Computed values

monoclinic Cd$_2$SiO$_4$ (space group #12) by SevenNet-l3i5+D3(BJ) (machine-learned potential) (remark: without LO-TO splitting) → maximum zone-center phonon frequency (no LO-TO splitting) 761 cm⁻¹
cotunnite-type PbBr2 (space group Pnma), at 4 GPa by PET-OMAD-S (machine-learned potential) (remark: without LO-TO splitting) → maximum zone-center phonon frequency (no LO-TO splitting) 153 cm⁻¹
rhombohedral LiAgTa$_2$S$_6$ (space group #146) by DFT-r2SCAN (remark: without LO-TO splitting) → maximum zone-center phonon frequency (no LO-TO splitting) 462 cm⁻¹
In3AlO6 (space group P-6m2) by DFT-r2SCAN (remark: without LO-TO splitting) → maximum zone-center phonon frequency (no LO-TO splitting) 763 cm⁻¹
monoclinic Tl$_2$Ga$_3$P$_3$S$_3$ (space group #6) by PET-OMAD-S+D3(BJ) (machine-learned potential) (remark: without LO-TO splitting) → maximum zone-center phonon frequency (no LO-TO splitting) 393 cm⁻¹
orthorhombic Hf$_2$ZrN (space group #65) by DFT-HSE06 (remark: without LO-TO splitting) → maximum zone-center phonon frequency (no LO-TO splitting) 633 cm⁻¹
cubic PtFe$_2$ (space group #225) by DFT (LDA) (remark: without LO-TO splitting) → maximum zone-center phonon frequency (no LO-TO splitting) 216 cm⁻¹
Pb3Sn3SeS5 (space group Cm), -1.5% biaxial strain in the (100) plane by MACE-MPA-0 (machine-learned potential) (remark: without LO-TO splitting) → maximum zone-center phonon frequency (no LO-TO splitting) 220 cm⁻¹
Mn4Al3Si (space group P4/mmm), +1.5% biaxial strain in the (001) plane by MACE-MPA-0 (machine-learned potential) (remark: without LO-TO splitting) → maximum zone-center phonon frequency (no LO-TO splitting) 274 cm⁻¹
orthorhombic ordered In$_{0.5}$Al$_{0.5}$P$_{0.5}$Sb$_{0.5}$ (space group #25) by DFT-r2SCAN (remark: without LO-TO splitting) → maximum zone-center phonon frequency (no LO-TO splitting) 364 cm⁻¹
ilmenite LiNbO$_3$, ε$_{biax}$ = -1% in the (11-20) plane by DFT-r2SCAN (remark: without LO-TO splitting) → maximum zone-center phonon frequency (no LO-TO splitting) 791 cm⁻¹ [measured: unstrained LiNbO3 (R-3): highest zone-centre phonon 738 cm⁻¹ (powder, Raman scattering)]
monoclinic AlNbO$_4$, ε$_{biax}$ = +1% in the (001) plane by DFT-r2SCAN (remark: without LO-TO splitting) → maximum zone-center phonon frequency (no LO-TO splitting) 934 cm⁻¹
tetragonal VMo (space group #129) by MACE-MPA-0 (machine-learned potential) (remark: without LO-TO splitting) → maximum zone-center phonon frequency (no LO-TO splitting) 309 cm⁻¹
tetragonal TiVW$_2$ (space group #123) by SevenNet-l3i5 (machine-learned potential) (remark: without LO-TO splitting) → maximum zone-center phonon frequency (no LO-TO splitting) 236 cm⁻¹
wolframite-type ScTaO$_4$, under uniaxial strain of -3% in the [010] direction by DFT-PBEsol (remark: without LO-TO splitting) → maximum zone-center phonon frequency (no LO-TO splitting) 823 cm⁻¹
In5Al3N8 (space group Cm) by DFT-HSE06 (remark: without LO-TO splitting) → maximum zone-center phonon frequency (no LO-TO splitting) 739 cm⁻¹
CaCuF4 (space group P21/c) by DFT-HSE06 (remark: without LO-TO splitting) → maximum zone-center phonon frequency (no LO-TO splitting) 510 cm⁻¹
alpha-SnS (space group #62), ε$_{biax}$ = -1.5% in the (001) plane by DFT-PBEsol (remark: without LO-TO splitting) → maximum zone-center phonon frequency (no LO-TO splitting) 279 cm⁻¹
Ruddlesden-Popper Ba$_2$SnO$_4$ by DFT-HSE06 (remark: without LO-TO splitting) → maximum zone-center phonon frequency (no LO-TO splitting) 607 cm⁻¹
Au3VTe4 (space group P-43m) by rev-vdW-DF2 (remark: without LO-TO splitting) → maximum zone-center phonon frequency (no LO-TO splitting) 222 cm⁻¹
cotunnite (PbCl2) (space group Pnma), at 2 GPa by DFT-PBEsol (remark: without LO-TO splitting) → maximum zone-center phonon frequency (no LO-TO splitting) 229 cm⁻¹
tetragonal CuBiOTe (space group #129), under uniaxial strain of +0.75% in the [100] direction by DFT-PBEsol (remark: without LO-TO splitting) → maximum zone-center phonon frequency (no LO-TO splitting) 376 cm⁻¹
PbS2 (space group P42/mnm) by PET-OMat-S (machine-learned potential) (remark: without LO-TO splitting) → maximum zone-center phonon frequency (no LO-TO splitting) 267 cm⁻¹
rhombohedral AuBiTe$_2$ (space group #166), at the lattice parameters of InBiTe$_2$ by DFT-PBEsol (remark: without LO-TO splitting) → maximum zone-center phonon frequency (no LO-TO splitting) 88 cm⁻¹
rock-salt BaO (space group #225), strained +4.5% in shear between [001] and [110] by DFT-r2SCAN (remark: without LO-TO splitting) → maximum zone-center phonon frequency (no LO-TO splitting) 105 cm⁻¹ [measured: unstrained BaO (Fm-3m): highest zone-centre phonon 146 cm⁻¹ (infrared TO mode)]
tetragonal PbCdSn$_2$Sb$_4$ (space group #82), ε$_{biax}$ = +1.6% in the (001) plane by PET-OMat-S (machine-learned potential) (remark: without LO-TO splitting) → maximum zone-center phonon frequency (no LO-TO splitting) 155 cm⁻¹
tetragonal IrSe$_2$ (space group #136) by DFT-PBEsol (remark: without LO-TO splitting) → maximum zone-center phonon frequency (no LO-TO splitting) 285 cm⁻¹
NiAgIn4 (space group P4/mmm) by DFT (LDA) (remark: without LO-TO splitting) → maximum zone-center phonon frequency (no LO-TO splitting) 200 cm⁻¹
trigonal In$_2$GaAsSb$_2$ (space group #156) by rev-vdW-DF2 (remark: without LO-TO splitting) → maximum zone-center phonon frequency (no LO-TO splitting) 203 cm⁻¹
V3Fe (space group Pm-3n), -0.75% biaxial strain in the (001) plane by DFT-HSE06 (remark: without LO-TO splitting) → maximum zone-center phonon frequency (no LO-TO splitting) 378 cm⁻¹
cooperite (PtS), strained +2.25% in shear between [110] and [001] by DFT-PBEsol (remark: without LO-TO splitting) → maximum zone-center phonon frequency (no LO-TO splitting) 476 cm⁻¹
trigonal ScTlSnBr$_6$ (space group #149), under uniaxial strain of -0.75% in the [1-100] direction by DFT-PBEsol (remark: without LO-TO splitting) → maximum zone-center phonon frequency (no LO-TO splitting) 229 cm⁻¹